Simulation summary

We ran B3LYP on In₂PSb (P3m1) (+1% [0001] uniaxial strain) (remark: doubtful: the k-mesh, or the interpolation on it, may be too coarse) and found that its calculated smallest direct gap is 0.531 eV.
We ran PBE on Pb2SSe (P4/mmm) and found that its energy relative to the Pmmm structure is 2.55 meV/atom.
We ran PBEsol on YNbO₄ (yttrium orthoniobate) (I-4m2) and found that its lowest optical phonon at the zone centre (negative if imaginary) is -157.5 cm⁻¹.
We ran PET-OMat-S (machine-learned potential) on alpha-quartz germanium oxide (P3₂21) (external pressure of 1.5 GPa) (remark: without LO-TO splitting) and found that its highest zone-center phonon frequency is 883 cm⁻¹. Experiment gives GeO2 (P3121) at ambient pressure a highest zone-centre phonon of 960 cm⁻¹ (Raman).
When O₄PTa (Cmmm) is calculated with PBE, the density is 6.684 g/cm³, the mean distance to the nearest neighbour is 2.007 Å, the lattice constant a is 6.606 Å, the lattice constant b is 6.790 Å, the lattice constant c is 3.056 Å and the mean distance from the P site to its 6 nearest neighbours is 2.030 Å.
When ZnTeCl (P21/m) is calculated with PBE+D3(BJ) (remark: doubtful: it relaxed to a cell whose proportions differ from the given one's by over 8%), the calculated band gap is 0.00 eV.
When Al₂As₃Ga (P3m1) is calculated with GFN1-xTB (tight binding), the volume is 22.4 Å³ per atom.
When MgSb₂O₆ (magnesium antimonate) (P-42₁m) is calculated with MACE-MPA-0 (machine-learned potential), the bulk modulus is 142 GPa.
When Sr2BiTaO6 (R-3) (+1% biaxial strain in the (0001) plane) is calculated with PBEsol, the lowest optical phonon at the zone centre (negative if imaginary) is 70.92 cm⁻¹, the mean electronic relative permittivity is 5.564, the long-wavelength refractive index (mean over directions) is 2.359 and the birefringence (extraordinary less ordinary index) is -0.055.
We ran PBE on BGa₃P₃Sb (Pmm2) and found that its volume is 20.4 Å³ per atom.
When GeZrO4 (P-4m2) is calculated with PBEsol (remark: doubtful), the hole mass (harmonic mean over directions) is 1.527 m_e.
We ran SCAN on rutile vanadium(IV) oxide (ε_biax = +1% in the (001) plane, all other strains zero) (remark: doubtful) and found that its density of states within about 0.2 eV of the Fermi level is 0.873 states/eV per atom.